1. Cu2ZnO4 in I41/a, -0.5% biaxial strain in the (110) plane: PBEsol cell parameter along the c axis 8.019 Å, density 5.992 g/cm3, ⟨d_NN⟩ 1.867 Å, minimum first-shell coordination distance d_min of Cu 1.848 Å, longest Cu–neighbour distance in the first coordination sphere 1.859 Å, relative change in the (110) interplanar spacing 0.762 %
2. CaCN2 in R-3m, +0.5% biaxial strain in the (0001) plane: PBEsol cell parameter along the c axis 14.74 Å, density 2.307 g/cm3, ⟨d_NN⟩ 1.539 Å, minimum first-shell coordination distance d_min of C 1.235 Å, longest C–neighbour distance in the first coordination sphere 1.235 Å, relative change in the (0001) interplanar spacing -0.272 %; vs expt.: unstrained CaCN2 (CsCl2I type, R-3m): a = 3.67, c = 14.85 Å; unstrained CaCN2 (hexagonal, R-3m): density = 2.29 g/cm³ (298 K)
3. α-Zr in P63/mmc, +3% biaxial strain in the (10-10) plane: PBE cell parameter along the c axis 5.327 Å, density 6.269 g/cm3, ⟨d_NN⟩ 3.193 Å, minimum first-shell coordination distance d_min of Zr 3.193 Å, longest Zr–neighbour distance in the first coordination sphere 3.330 Å, relative change in the (10-10) interplanar spacing -2.699 %; vs expt.: unstrained Zr (P63/mmc): density = 6.51 g/cm³; unstrained Zr (hexagonal, P63/mmc): a = 3.23, c = 5.13 Å
4. LiAg3Cl2Br2 in P4mm, +2% uniaxial strain along [100]: PBE cell parameter along the c axis 11.26 Å, density 5.060 g/cm3, ⟨d_NN⟩ 2.691 Å, minimum first-shell coordination distance d_min of Cl 2.453 Å, longest Cl–neighbour distance in the first coordination sphere 2.863 Å, average lateral strain -0.819 %
5. ordered HgSe0.5Te0.5 in R3m: PBE (remark: doubtful) cell parameter along the c axis 22.38 Å
6. MoSSe in P-6m2, -1% uniaxial strain along [11-20]: PBE+D3(BJ) cell parameter along the c axis 12.40 Å, density 6.263 g/cm3, ⟨d_NN⟩ 2.458 Å, minimum first-shell coordination distance d_min of S 2.408 Å, longest S–neighbour distance in the first coordination sphere 2.416 Å, average lateral strain 0.180 %
7. MgAg6 in I4/mmm, -1% uniaxial strain along [100]: PBEsol cell parameter along the c axis 27.81 Å, density 9.453 g/cm3, ⟨d_NN⟩ 2.857 Å, minimum first-shell coordination distance d_min of Mg 2.860 Å, longest Mg–neighbour distance in the first coordination sphere 2.928 Å, average lateral strain 0.388 %
8. InFe2GaO6 in P-3m1, +1.5% biaxial strain in the (10-10) plane: PBE cell parameter along the c axis 12.38 Å, density 5.628 g/cm3, ⟨d_NN⟩ 2.008 Å, minimum first-shell coordination distance d_min of Ga 2.075 Å, longest Ga–neighbour distance in the first coordination sphere 2.146 Å, relative change in the (10-10) interplanar spacing -1.627 %
9. PbPt2S2Te in P-4m2, -0.8% biaxial strain in the (100) plane: PBE cell parameter along the c axis 22.80 Å, density 8.801 g/cm3, ⟨d_NN⟩ 2.475 Å, minimum first-shell coordination distance d_min of Te 2.567 Å, longest Te–neighbour distance in the first coordination sphere 2.569 Å, relative change in the (100) interplanar spacing 0.435 %
10. ordered Si0.5Sn0.5 in R-3m, +2% biaxial strain in the (11-20) plane: PBEsol cell parameter along the c axis 21.11 Å, density 4.406 g/cm3, ⟨d_NN⟩ 2.491 Å, minimum first-shell coordination distance d_min of Si 2.370 Å, longest Si–neighbour distance in the first coordination sphere 2.634 Å, relative change in the (11-20) interplanar spacing -1.036 %
11. Al2NP in P3m1, +2.4% biaxial strain in the (10-10) plane: PBEsol cell parameter along the c axis 5.916 Å, density 2.668 g/cm3, ⟨d_NN⟩ 2.036 Å, minimum first-shell coordination distance d_min of N 1.922 Å, longest N–neighbour distance in the first coordination sphere 2.086 Å, relative change in the (10-10) interplanar spacing -1.723 %
12. Pb3Hf2SnO9 in P4mm: PBEsol (remark: doubtful) cell parameter along the c axis 12.43 Å
13. YGa2 in P6/mmm: r2SCAN cell parameter along the c axis 4.140 Å, density 6.076 g/cm3, ⟨d_NN⟩ 2.664 Å; vs expt.: a = 4.217, c = 4.111 Å (diffraction)
14. Ba2ZrTiO6 in P4/mmm, +0.5% biaxial strain in the (100) plane: PBEsol cell parameter along the c axis 8.181 Å, density 6.125 g/cm3, ⟨d_NN⟩ 2.178 Å, minimum first-shell coordination distance d_min of O 1.949 Å, longest O–neighbour distance in the first coordination sphere 2.142 Å, relative change in the (100) interplanar spacing -0.290 %
15. Mg3ZnO4 in R-3m, +0.5% uniaxial strain along [11-20]: PBE cell parameter along the c axis 29.54 Å, density 4.292 g/cm3, ⟨d_NN⟩ 2.125 Å, minimum first-shell coordination distance d_min of Zn 2.155 Å, longest Zn–neighbour distance in the first coordination sphere 2.170 Å, average lateral strain -0.111 %
16. AgY2Ge2 in P4/mbm, +1% biaxial strain in the (100) plane: PBE cell parameter along the c axis 4.318 Å, density 6.474 g/cm3, ⟨d_NN⟩ 2.764 Å, minimum first-shell coordination distance d_min of Ag 2.793 Å, longest Ag–neighbour distance in the first coordination sphere 2.846 Å, relative change in the (100) interplanar spacing -0.853 %
17. ordered Sn0.2Si0.8C in R3m, +1% biaxial strain in the (10-10) plane: LDA cell parameter along the c axis 39.34 Å, density 4.231 g/cm3, ⟨d_NN⟩ 1.903 Å, minimum first-shell coordination distance d_min of Sn 2.051 Å, longest Sn–neighbour distance in the first coordination sphere 2.199 Å, relative change in the (10-10) interplanar spacing -0.399 %
18. PbCdS2 in Pmn21: PBE (remark: doubtful) cell parameter along the c axis 4.728 Å
19. Ta4N5 in I4/m, +2% biaxial strain in the (110) plane: PBEsol cell parameter along the c axis 4.348 Å, density 12.91 g/cm3, ⟨d_NN⟩ 2.120 Å, minimum first-shell coordination distance d_min of N 2.078 Å, longest N–neighbour distance in the first coordination sphere 2.230 Å, relative change in the (110) interplanar spacing -1.209 %; vs expt.: unstrained Ta4N5 (tetragonal, I4/m): a = 6.84, c = 4.241 Å
20. BaSr2Ru3O9 in P4/mmm, +1% biaxial strain in the (100) plane: PBEsol cell parameter along the c axis 11.95 Å, density 6.811 g/cm3, ⟨d_NN⟩ 2.126 Å, minimum first-shell coordination distance d_min of Sr 2.738 Å, longest Sr–neighbour distance in the first coordination sphere 2.797 Å, relative change in the (100) interplanar spacing -0.651 %
21. NbMoN2 in P-3m1, +2.4% biaxial strain in the (10-10) plane: PBE cell parameter along the c axis 5.899 Å, density 8.339 g/cm3, ⟨d_NN⟩ 2.215 Å, minimum first-shell coordination distance d_min of Mo 2.204 Å, longest Mo–neighbour distance in the first coordination sphere 2.219 Å, relative change in the (10-10) interplanar spacing -1.683 %
22. MgCdZnO3 in P-3m1, +2% biaxial strain in the (11-20) plane: PBEsol cell parameter along the c axis 15.71 Å, density 6.343 g/cm3, ⟨d_NN⟩ 2.168 Å, minimum first-shell coordination distance d_min of Zn 2.136 Å, longest Zn–neighbour distance in the first coordination sphere 2.258 Å, relative change in the (11-20) interplanar spacing -1.646 %
23. Zn2SbBr in R3m: PBE+D3(BJ) (remark: doubtful) cell parameter along the c axis 20.48 Å
24. B11 ZrAg in P4/nmm, -1% biaxial strain in the (100) plane: r2SCAN cell parameter along the c axis 6.536 Å, density 8.332 g/cm3, ⟨d_NN⟩ 2.902 Å, minimum first-shell coordination distance d_min of Zr 2.930 Å, longest Zr–neighbour distance in the first coordination sphere 3.523 Å, relative change in the (100) interplanar spacing 1.197 %; vs expt.: unstrained ZrAg (B11, P4/nmm): a = 3.471, c = 6.603 Å
25. ordered W0.75Mo0.25O3 in P4, +0.75% biaxial strain in the (001) plane: PBE (remark: doubtful) cell parameter along the c axis 8.101 Å
26. rhombohedral Al4C3 in R-3m, +2.4% biaxial strain in the (11-20) plane: PBE cell parameter along the c axis 25.72 Å, density 2.827 g/cm3, ⟨d_NN⟩ 1.997 Å, minimum first-shell coordination distance d_min of Al 1.963 Å, longest Al–neighbour distance in the first coordination sphere 2.244 Å, relative change in the (11-20) interplanar spacing -1.125 %; vs expt.: unstrained Al4C3 (D7_1, R-3m): a = 3.338, c = 25.117 Å; unstrained Al4C3 (hexagonal, R-3m): density = 2.99 g/cm³
27. IrCo2Pt in I-4m2, +0.5% biaxial strain in the (100) plane: PBEsol cell parameter along the c axis 7.486 Å, density 16.68 g/cm3, ⟨d_NN⟩ 2.592 Å, minimum first-shell coordination distance d_min of Pt 2.592 Å, longest Pt–neighbour distance in the first coordination sphere 2.624 Å, relative change in the (100) interplanar spacing -0.547 %
28. AuBiAsBr in R3m, +1.6% uniaxial strain along [1-100]: PBE+D3(BJ) cell parameter along the c axis 19.87 Å, density 8.599 g/cm3, ⟨d_NN⟩ 2.815 Å, minimum first-shell coordination distance d_min of Bi 2.937 Å, longest Bi–neighbour distance in the first coordination sphere 3.340 Å, average lateral strain -0.682 %
29. In2Ga2SSe3 in P3m1, -1.5% biaxial strain in the (0001) plane: PBE+D3(BJ) (remark: doubtful) cell parameter along the c axis 16.41 Å
30. Ge2Si3 in R-3m, +4.5% biaxial strain in the (11-20) plane: PBE cell parameter along the c axis 50.46 Å, density 3.278 g/cm3, ⟨d_NN⟩ 2.447 Å, minimum first-shell coordination distance d_min of Si 2.425 Å, longest Si–neighbour distance in the first coordination sphere 2.515 Å, relative change in the (11-20) interplanar spacing -1.712 %
31. Co3Ni2Si10 in R-3m, -4.5% biaxial strain in the (11-20) plane: LDA cell parameter along the c axis 43.92 Å, density 5.430 g/cm3, ⟨d_NN⟩ 2.201 Å, minimum first-shell coordination distance d_min of Si 2.179 Å, longest Si–neighbour distance in the first coordination sphere 2.645 Å, relative change in the (11-20) interplanar spacing 3.467 %
32. LaY2ScO6 in R3, -1% uniaxial strain along [11-20]: PBE cell parameter along the c axis 14.85 Å, density 5.267 g/cm3, ⟨d_NN⟩ 2.186 Å, minimum first-shell coordination distance d_min of O 2.101 Å, longest O–neighbour distance in the first coordination sphere 2.617 Å, average lateral strain 0.364 %